HISS run on NbCo2Sn (Fm-3m) finished: magnetic moment = 0.75 μB per atom [experiment: saturation moment per atom 0.172 μB]
AM05 run on Pt₃Rh (No. 194) finished: average DOS within approximately ±0.2 eV of the Fermi level = 1.955 states/eV per atom
PET-OMat-S (machine-learned potential) run on ordered Hf₀.₅Zr₀.₅As₀.₅P₀.₅ (No. 186) finished: formation energy from the elements = -1.27 eV per atom
optB88-vdW run on BaAg2Sn2 (I4/mmm), -0.75% biaxial strain in the (100) plane finished: theoretical energy band gap = 0.00 eV
DFT (LDA) run on ZnPd2Cu (Fm-3m), -1.6% biaxial strain in the (110) plane finished: average DOS within approximately ±0.2 eV of the Fermi level = 0.171 states/eV per atom, Fermi-surface average of vF = 9.616 10⁵ m/s
LAK run on Ba₂Ag (No. 38) (remark: doubtful: it includes the strain energy of another functional's geometry) finished: formation energy from the elements = -0.11 eV per atom
DFT (LDA) run on CaMo₂O₅ (No. 11), (100) biaxial strain, ε = +3% finished: theoretical energy band gap = 0.00 eV
DFT-HSE06 run on Ba₂MnTeO₆ (No. 225), (001) biaxial strain, ε = +1.5% (remark: not the ground state) finished: atomic volume = 14.1 Å3/atom [experiment: unstrained Ba2MnTeO6 (Fm-3m): volume 13.82 Å³/atom (2 K, diffraction)]
evGW0@PBEsol run on Tl₂MgGeS₄ (No. 121) finished: theoretical energy band gap = 1.75 eV
DFT-PBEsol run on ZrSi3C4 (P-4m2) (remark: doubtful) finished: direction-averaged optical dielectric constant = 10.68, direction-averaged n(0) = 3.268
CAM-B3LYP run on Al₃NPAs (No. 156), +2% axial strain in the [11̄00] direction finished: atomic volume = 17.7 Å3/atom
DFT-r2SCAN run on ordered Si₀.₁₂₅Ge₀.₈₇₅ (No. 25) finished: atomic volume = 22.4 Å3/atom
AM05 run on AgSn (No. 129) finished: formation energy from the elements = 0.01 eV per atom
DFT-r2SCAN run on ordered Al₂Sn₀.₅Si₀.₅Te (No. 82), at the lattice parameters of Al₄SnSiSe₂ (remark: doubtful) finished: static dielectric constant κ = 11.9
PET-OMat-S (machine-learned potential) run on HfLiNi (No. 107) finished: bulk modulus = 79 GPa
EV93 run on Be2SnSiP4 (I-4) finished: directionally averaged hole effective mass (harmonic mean) = 0.292 mₑ
MACE-MPA-0 (machine-learned potential) run on Ca₂PbSnO₆ (No. 14) finished: Debye temperature from elastic wave velocities = 443.8 K
AM05 run on Sc2Se3 (R-3c) finished: atomic volume = 23.9 Å3/atom
DFT-r2SCAN run on CaIrO3-type MgSiO₃, -1% axial strain in the [010] direction finished: elastic strain energy = 1.057 meV per atom, uniaxial tensile stress (negative in compression) = -4.175 GPa
r2SCAN+rVV10 run on Mn₂PtPd (No. 123) (remark: not the ground state; doubtful: it includes the strain energy of another functional's geometry) finished: formation energy from the elements = -0.59 eV per atom
vdW-DF2 run on CaLaZn₃In (No. 156) finished: formation energy from the elements = -0.42 eV per atom
PET-OMAD-S (machine-learned potential) run on TiVGe₄ (No. 22) finished: softest optical mode frequency at q = 0 (negative if unstable) = 103.0 1/cm
DFT-r2SCAN run on ZrTi3B4 (Pmm2) finished: dimensionless electron–phonon coupling λel-ph = 0.467, mean free path le of conduction electrons at 300 K = 3.863 nm
HSE06+BSE run on In₂Ti₂O₇ (No. 12), (001) biaxial strain, ε = -2% finished: binding energy of the first direct exciton = 0.725 eV, energy of the first bright exciton = 4.225 eV, index of refraction n at a wavelength of 589 nm accounting for electron-hole attraction = 2.159